First-principles data

According to r²SCAN, KPdPtZn$_{3}$ [No. 187] has an average volume per atom of 18.8 Å3/atom.

At the r2SCAN+U fit to orders level, MnVO4 [I41md] (transition: Curie) shows a T$_{C}$^MFA (total-energy mapping) of 330 K, a Weiss constant from a fit to ordered spin states of 164 K, a width of the magnon spectrum from mapping the energies of magnetic orders onto a spin model of 235 meV and a spin wave stiffness coefficient from exchange constants fitted to spin configurations of 108 meV Å².

According to HSE06, zinc titanium nitride (ZnTiN$_{2}$) [No. 186] has an average volume per atom of 10.6 Å3/atom.

At the r2SCAN+U level, CoCrVO$_{5}$ [No. 15] shows an energy gain of the FM state over the most stable alternative spin configuration of -19 meV per magnetic atom.

At the r²SCAN level, zirconium(III) nitride (ZrN) [No. 194] (NM calculation) shows an average volume per atom of 12.3 Å3/atom. Experimentally, ZrN (Fm-3m) has a volume of 11.99 Å³/atom (diffraction).

At the HSE06 level, Cs2YCuSb2 [P-4m2] shows a computed band gap of 1.64 eV.

According to r2SCAN+D4, alpha-tellurium(IV) oxide has a density ρ of 6.00 g/cm3 and a decomposition energy ΔE$_{d}$ (compound minus competing phases) of -64 meV per atom. Experiment gives TeO2 (P41212) a density of 6 g/cm³ (paratellurite, 293 K).

At the r2SCAN, harmonic level, Ho$_{2}$NiAl$_{3}$ [No. 166] (element: Ni) shows a softest optical mode frequency at the Γ point (r2SCAN, negative for an unstable mode) of 106 cm^-1, a highest zone-centre mode frequency from r²SCAN, neglecting LO–TO splitting of 387 cm^-1, a softest cell-doubling zone-boundary phonon in r2SCAN (imaginary frequencies given as negative) of 74 cm^-1, a frequency of the most unstable phonon mode from r2SCAN (negative, or 0 if all modes are stable) of 0 cm^-1, a highest frequency in the r²SCAN phonon dispersion of 388 cm^-1 and a mode-averaged phonon frequency ω$_{avg}$ from the r2SCAN meta-GGA of 182 cm^-1.

According to r2SCAN+rVV10, NbSeBr$_{3}$ [No. 13] has a density ρ of 4.83 g/cm3, a decomposition energy ΔE$_{d}$ (compound minus competing phases) of -5 meV per atom and an E$_{coh}$ of 3.77 eV atom⁻¹.

At the r²SCAN level, LiAgI$_{2}$ [No. 123] shows an average volume per atom of 28.4 Å3/atom.

At the r²SCAN level, AsP$_{3}$ [No. 146] shows an E$_{f}$ of 0.07 eV atom⁻¹.

At the HSE06 level, NaAlSe$_{2}$ [No. 140] shows a magnetic moment of 0.00 μB/atom.